Computed values

Calculations on Sr3As4 (strontium arsenide) (No. 43) with GGA-PBEsol yield a unit-cell parameter a of 14.72 Å, a cell parameter along the b axis of 17.77 Å, a lattice constant c of 5.933 Å, a volumetric mass density of 4.817 g/cm³, an average nearest-neighbor distance ⟨dNN⟩ of 2.763 Å and a closest atom–atom distance of 2.479 Å. In experiments on Sr3As4 (Fdd2), a = 14.84, b = 17.89, c = 5.97 Å (diffraction, on the paper's own axes).
Calculations on a 2D sheet of BiSbSeTe2 (No. 160) (3L) with rev-vdW-DF2 (remark: doubtful) yield an ionization potential of 5.03 eV.